## LaPb<sub>3</sub> (Pm-3m, cubic), at the lattice parameters of LaSn<sub>3</sub>
MACE-MPA-0 (machine-learned potential) results
lowest zone-centre optic mode frequency (negative when imaginary): 67.58 cm^-1

## Ba<sub>3</sub>S<sub>7</sub>Zr<sub>2</sub> (I4/mmm, tetragonal), biaxially strained by -2.4% in the (001) plane
HSEsol results
theoretical direct band gap: 1.439 eV
measured: unstrained Ba3S7Zr2 (P42/mnm): band gap 1.28 eV (single crystal, 295 K, photoluminescence peak)

## L12 Fe<sub>3</sub>Ga, -0.8% [001] uniaxial strain
GGA-PBE results
N(E) within ~0.2 eV of E<sub>F</sub>: 0.462 states/eV per atom
spin polarisation in the vicinity of the Fermi level: -34.35 %
maximum local spin moment: 2.408 Bohr magnetons
strain energy: 0.116 meV atom⁻¹
tension-positive uniaxial stress: -0.340 GPa
measured: unstrained Fe3Ga (Fm-3m): ordered moment 1.5 μB (for Fe, 298 K, site A)

## rhombohedral Br<sub>3</sub>CsGe, biaxially strained by +1% in the (0001) plane
GGA-PBE results
atomic volume: 39 A^3/atom

## WMoSi4 (C2/m), +1.5% shear strain between [001] and [010]
PW91 results
theoretical band-gap energy: 0.0 eV

## rock salt LaSb (Fm-3m, cubic), biaxially strained by -1% in the (001) plane
GGA-PBE results
lowest zone-centre optic mode frequency (negative when imaginary): 113.6 cm^-1

## Ag<sub>3</sub>BY (Pm-3m, cubic), at the lattice parameters of YRh<sub>3</sub>B
GGA-PBEsol results
N(E) within ~0.2 eV of E<sub>F</sub>: 0.380 states/eV per atom
G<sub>VRH</sub>: 65.08 GPa
polycrystalline Young's modulus (Hill): 180.1 GPa
elastic stiffness coefficient c<sub>11</sub>: 460.5 GPa
elastic stiffness coefficient c<sub>12</sub>: 157.7 GPa
elastic stiffness coefficient c<sub>44</sub>: 33.96 GPa

## Ge3Si (P3m1)
WC results
theoretical band-gap energy: 0.2 eV

## NbO<sub>4</sub>Ta (Cmmm, orthorhombic)
GGA-PBE results
atomic volume: 12 A^3/atom

## hcp Cu
r²SCAN results
elastic-constant Debye temperature T<sub>D</sub>: 358.2 K
measured: Cu (Fm-3m): Debye temperature 343 K (compiled low-temperature limit)

## CHfN<sub>2</sub>Zr<sub>2</sub> (I4mm, tetragonal)
GGA-PBEsol results
N(E) within ~0.2 eV of E<sub>F</sub>: 0.264 states/eV per atom

## GaTe<sub>2</sub>Tl (I4/mcm, tetragonal), -4.5% [001] uniaxial strain
LDA results
atomic volume: 28 A^3/atom
measured: unstrained GaTe2Tl (I4/mcm): volume 30.48 Å³/atom (diffraction)

## MgZnSn2O6 (R3), at 2 GPa
HSE06@PBE results
theoretical band-gap energy: 3.8 eV

## GeSeTh (I4/mmm, tetragonal)
GGA-PBEsol results
remark: doubtful
N(E) within ~0.2 eV of E<sub>F</sub>: 0.209 states/eV per atom

## Mg2Sn3O8 (P63mc)
SevenNet-l3i5 (machine-learned potential) results
atomic volume: 13 A^3/atom

## HfSiS (P4/nmm)
PBE+D3(BJ) results
lowest zone-centre optic mode frequency (negative when imaginary): 104.4 cm^-1

## HgMgO<sub>4</sub>Zn<sub>2</sub> (Ima2, orthorhombic)
GGA-PBEsol results
atomic volume: 14 A^3/atom

## Mo<sub>4</sub>S<sub>7</sub>Se (P3m1, trigonal), biaxially strained by -1.5% in the (0001) plane
GFN1-xTB (tight binding) results
remark: doubtful: it relaxed to a cell whose proportions differ from the given one's by over 8%
atomic volume: 18 A^3/atom

## CrRh<sub>3</sub> (Pm-3m, cubic)
GGA-PBE results
crystal density: 10.94 g cm⁻³
mean nearest-neighbour distance: 2.685 Å
a-axis lattice constant: 3.797 Å
Rh-site bond length averaged over the 12 nearest neighbours: 2.685 Å

## O<sub>9</sub>Pb<sub>3</sub>SnTi<sub>2</sub> (P4mm, tetragonal), biaxially strained by +1.5% in the (001) plane
GGA-PBEsol results
a-axis lattice constant: 4.002 Å
c: 12.10 Å
crystal density: 8.402 g cm⁻³
mean nearest-neighbour distance: 2.066 Å
d<sub>min</sub>(Sn–first shell): 2.000 Å
longest Sn–X distance (X = first-shell neighbor): 2.033 Å

## Cu<sub>2</sub>GaO<sub>4</sub>Sc (P-3m1, trigonal)
GGA-PBEsol results
m<sub>e</sub>*: 0.46 mₑ

## cubic SrSnO3 (Pm-3m), at 7.5 GPa
GW (G0W0@PBE) results
theoretical band-gap energy: 3.3 eV
measured: SrSnO3 (orthorhombic perovskite, Pnma) at ambient pressure: band gap 4.27 eV (indirect)

## L12 Pt3Ni (Pm-3m)
GGA-PBEsol results
a-axis lattice constant: 3.824 Å
crystal density: 19.12 g cm⁻³
mean nearest-neighbour distance: 2.704 Å

## Nb2Se5 (Pmm2)
GGA-PBEsol results
atomic volume: 26 A^3/atom

## AsAu<sub>3</sub>S<sub>3</sub> (R3c, rhombohedral)
HSE06@PBE results
theoretical band-gap energy: 2.0 eV

## Mg<sub>2</sub>PdZn (P4/mmm, tetragonal), +1% [001] uniaxial strain
GGA-PBE results
atomic volume: 17 A^3/atom

## PtSe<sub>4</sub>Ti (P2/m, monoclinic)
r²SCAN results
remark: doubtful
N(E) within ~0.2 eV of E<sub>F</sub>: 0.145 states/eV per atom

## InAl4Sb5 (R3m)
GGA-PBEsol results
remark: doubtful
ε<sub>s</sub>: 15

## AlAsIn<sub>2</sub>Sb<sub>2</sub> (P3m1, trigonal), biaxially strained by +3% in the (0001) plane
LDA results
atomic volume: 31 A^3/atom

## SSeSn<sub>2</sub>, nanosheet
GGA-PBEsol results
remark: doubtful
in-plane ⟨Y<sub>2D</sub>⟩: 37.50 N/m

## HfSe<sub>8</sub>Ti<sub>2</sub>Zr (C222, orthorhombic)
r²SCAN results
E<sub>f</sub>: -1.2 eV/atom

## low quartz (O<sub>2</sub>Si), biaxially strained by -0.5% in the (0001) plane
non-SCC DFTB (tight binding) results
atomic volume: 12 A^3/atom
measured: unstrained O2Si (P3121): volume 12.62 Å³/atom (diffraction)